PET-MAD-S 1.6 (machine-learned potential) run on trigonal N6Nb4TaZr [P3m1], ε_biax = -0.75% in the (0001) plane finished: volume per atom = 10.7 Å³ per atom
DFT (PBEsol) run on gray antimony (Sb), ε_biax = -0.5% in the (0001) plane finished: volume per atom = 29.7 Å³ per atom; vs experimental value: unstrained Sb (R-3m): volume 30.21 Å³/atom (299 K, diffraction)
GFN1-xTB (tight binding) run on trigonal Ga2InP3 [P3m1] finished: volume per atom = 23.4 Å³ per atom
DFT (PBEsol) run on tetragonal ordered Ba0.5Ca0.5NbO3 [P4/mmm] finished: volume per atom = 13.1 Å³ per atom
DFT (PBEsol) run on tetragonal ordered Mg0.2Zn0.8O [I-4], ε_biax = +1% in the (001) plane finished: volume per atom = 11.9 Å³ per atom
r2SCAN meta-GGA run on monoclinic ordered MgS0.75Te0.25 [Pm], +2.25% axial strain in the [010] direction finished: volume per atom = 25.2 Å³ per atom
DFT (PBE) run on KLiHI [P4mm], -1.5% biaxial strain in the (100) plane finished: volume per atom = 27.5 Å³ per atom
DFT (PBEsol) run on trigonal ordered Mg0.5Zn0.5O [P3m1], 50% unlike-species pairs, P3m1 ordering finished: volume per atom = 11.8 Å³ per atom
DFT (PBE) run on hexagonal Si2TaTi [P-6m2], +1.2% axial strain in the [001] direction finished: volume per atom = 15.5 Å³ per atom
r2SCAN meta-GGA run on L11 PtCu [R-3m] finished: volume per atom = 13.7 Å³ per atom
DFT-LDA run on trigonal O2V [P-3m1] finished: volume per atom = 10.2 Å³ per atom; vs experimental value: O2V (P21/c): volume 9.84 Å³/atom (diffraction)
PET-OMat-S (machine-learned potential) run on orthorhombic Ni3Pd [Pmmm] finished: volume per atom = 12.0 Å³ per atom